1. In3 Pd2 Pt1 Zn3 Zr3 [#44]: BEEF-vdW average DOS within approximately ±0.4 eV of the Fermi level 0.383 states/eV per atom
2. PoCl [C2/m], +2.25% biaxial strain in the (001) plane: r²SCAN+D3(BJ) distance from Po to its farthest first-shell neighbor 3.677 Å, out-of-plane strain ε$_{⊥}$ for the (001) orientation -1.317 %
3. BaCa2MgSi2O8 [P-3]: r2SCAN softest optical mode frequency at q = 0 (negative if unstable) 88.60 cm-1
4. B1 Cd1 Mg2 N3 [#194]: rSCAN (remark: doubtful: the gap is so narrow that the bands may be crossed or inverted) calculated bandgap 0.1 eV
5. Bi1 Br1 Ca3 Cl2 [#123]: GAM softest optical mode frequency at q = 0 (negative if unstable) -92.35 cm-1, ε$_{∞}$ (isotropic average) 4.955, directionally averaged long-wavelength refractive index 2.226, birefringence n$_{∥}$ − n$_{⊥}$ relative to the optic axis -0.067
6. Sr2CN2BrI [Cm]: PBEsol conduction-band effective mass 0.40 m0
7. AlGeTe3 [P-31m]: optPBE-vdW volume per atom 31 Å³/atom
8. Al1 In5 P6 [#115]: PET-OMat-S (machine-learned potential) volume per atom 25 Å³/atom
9. Ag1 In2 Li1 S2 Se2 [#5]: r2SCAN conduction-band effective mass 0.19 m0
10. As3 B2 Ga1 In1 Sb1 [#8]: r²SCAN-L average DOS within approximately ±0.2 eV of the Fermi level 0.039 states/eV per atom
11. tetragonal zircon BVO [#141]: r2SCAN softest optical mode frequency at q = 0 (negative if unstable) 68.20 cm-1, isotropic average of the lattice thermal conductivity tensor at room temperature 2.234 W/(m K), 300 K lattice thermal conductivity (LTC) transverse to the c axis 1.887 W/(m K), lattice contribution to the c-axis thermal conductivity at room temperature 2.929 W/(m K), average lattice thermal conductivity of the isotopically pure crystal at room temperature 2.235 W/(m K) [measured: BiVO4 (C2/c): thermal conductivity = 1.74 W/(m K) (polycrystal, 96% dense, 295 K, laser flash diffusivity with DSC heat capacity)]
12. GaAsO$_{4}$ (gallium arsenate) [#20]: r2SCAN volume per atom 15 Å³/atom [measured: GaAsO4 (P3121): volume = 13.61 Å³/atom (173 K, diffraction)]